## tetragonal RbSn$_2$Br$_5$ (I4/mcm)
BEEF-vdW results
unit-cell parameter a: 8.739 angstrom
unit-cell parameter c: 15.324 angstrom
experiment: a = 8.433, c = 14.735 Å (tetragonal, (NH4)Pb2Br5 type, 295 K, neutron powder diffraction)

## USi2 (I41/amd)
RPBE results
unit-cell parameter a: 3.938 angstrom
unit-cell parameter c: 14.298 angstrom
experiment: a = 3.922, c = 14.154 Å

## L12 ScAl3 (Pm-3m)
vdW-DF2 results
unit-cell parameter a: 4.139 angstrom
experiment: a = 4.103 Å (L12 ordered cubic, 300 K)

## jalpaite (Ag$_3$CuS$_2$)
r2SCAN-L results
unit-cell parameter a: 8.655 angstrom
unit-cell parameter c: 12.027 angstrom
experiment: a = 8.648, c = 11.788 Å (tetragonal jalpaite, powder, 300 K, diffraction)

## tetragonal potassium acid fluoride
r2SCAN+D4 results
unit-cell parameter a: 5.598 angstrom
unit-cell parameter c: 6.704 angstrom
experiment: a = 5.681, c = 6.824 Å (tetragonal)

## orthorhombic BaGd$_2$ZnO$_5$ (Pnma)
PBE0 results
unit-cell parameter a: 12.468 angstrom
b-axis length: 5.763 angstrom
unit-cell parameter c: 7.169 angstrom
experiment: a = 7.157, b = 12.494, c = 5.774 Å (orthorhombic green phase (BaY2CuO5 type), (Pbnm setting, x-ray powder Rietveld refinement, on the paper's own axes)

## monazite neodymium(III) phosphate
r2SCAN results
unit-cell parameter a: 6.405 angstrom
b-axis length: 6.981 angstrom
unit-cell parameter c: 8.149 angstrom
β: 126.15 degrees
experiment: b = 6.956 Å (powder X-ray diffraction, on the paper's own axes)

## C15 HfV$_2$
PBEsol results
unit-cell parameter a: 7.218 angstrom
experiment: a = 7.37 Å (C15 (MgCu2 type), X-ray diffraction)

## MgZn2-type HfMn$_2$
vdW-DF-cx results
unit-cell parameter a: 4.836 angstrom
unit-cell parameter c: 8.046 angstrom
experiment: a = 4.995, c = 8.213 Å (diffraction)

## orthorhombic CaZrO3 (Pnma)
r2SCAN+rVV10 results
unit-cell parameter a: 5.758 angstrom
b-axis length: 7.990 angstrom
unit-cell parameter c: 5.563 angstrom
experiment: a = 5.759, b = 8.007, c = 5.583 Å (diffraction, on the paper's own axes)

## Ba$_6$Ge$_{25}$ clathrate
LDA results
unit-cell parameter a: 14.341 angstrom
experiment: a = 14.563 Å (298 K, XRD)

## Zn4Si2O7(OH)2·H2O (Imm2)
rev-vdW-DF2 results
unit-cell parameter a: 8.467 angstrom
b-axis length: 10.785 angstrom
unit-cell parameter c: 5.118 angstrom
experiment: a = 8.367, b = 10.73, c = 5.115 Å (diffraction, on the paper's own axes)

## rock-salt TmTe (Fm-3m), 4f electrons in the valence
r2SCAN results
unit-cell parameter a: 6.256 angstrom
experiment: a = 6.35 Å (NaCl structure)

## BaSO4 (Pnma)
BEEF-vdW results
unit-cell parameter a: 9.027 angstrom
b-axis length: 5.595 angstrom
unit-cell parameter c: 7.302 angstrom
experiment: a = 8.872, b = 5.452, c = 7.149 Å (powder XRD at ambient conditions, on the paper's own axes)

## L12 TiRh$_3$
BLYP results
unit-cell parameter a: 3.908 angstrom
experiment: a = 3.845 Å (annealed at 600 to 900 C)

## antifluorite K2O (Fm-3m)
HSE06 results
unit-cell parameter a: 6.386 angstrom
experiment: a = 6.436 Å (anti-fluorite, 298 K)

## ZrGeO4 (I41/a)
MS2 results
unit-cell parameter a: 4.870 angstrom
unit-cell parameter c: 10.585 angstrom
experiment: a = 4.87, c = 10.57 Å (scheelite type)

## orthorhombic Ba$_2$BiInSe$_5$ (Cmc2$_1$)
rev-vdW-DF2 results
unit-cell parameter a: 4.341 angstrom
b-axis length: 19.143 angstrom
unit-cell parameter c: 13.185 angstrom
experiment: a = 4.328, b = 19.117, c = 13.181 Å (293 K, diffraction, on the paper's own axes)

## tetragonal Ba$_2$GdNbO$_6$ (barium gadolinium niobate) (I4/m)
PBE+D3 results
unit-cell parameter a: 5.977 angstrom
unit-cell parameter c: 8.569 angstrom
experiment: a = 5.994, c = 8.511 Å (tetragonal)

## orthorhombic ZnAs (zinc monoarsenide) (Pbca)
revPBE results
unit-cell parameter a: 5.792 angstrom
b-axis length: 7.389 angstrom
unit-cell parameter c: 7.707 angstrom
experiment: a = 5.677, b = 7.28, c = 7.559 Å (X-ray diffraction, on the paper's own axes)

## cubic spinel cadmium indium oxide
LAK results
unit-cell parameter a: 9.296 angstrom
experiment: a = 9.165 Å (spinel)

## monoclinic Tl$_2$TeI$_6$ (P2$_1$/c)
RPBE results
remark: it relaxed far from the starting structure
unit-cell parameter a: 8.420 angstrom
b-axis length: 9.801 angstrom
unit-cell parameter c: 15.095 angstrom
β: 124.40 degrees
experiment: a = 7.765, b = 8.174, c = 13.756 Å (X-ray powder diffraction, on the paper's own axes)

## cubic barium difluoride (Fm$\bar{3}$m)
PBE results
unit-cell parameter a: 6.247 angstrom
experiment: a = 6.2 Å

## triclinic CsCuS$_6$ (P$\bar{1}$)
BEEF-vdW results
unit-cell parameter a: 7.616 angstrom
b-axis length: 11.147 angstrom
unit-cell parameter c: 11.559 angstrom
interaxial angle alpha: 74.39 degrees
β: 84.64 degrees
lattice angle γ: 77.54 degrees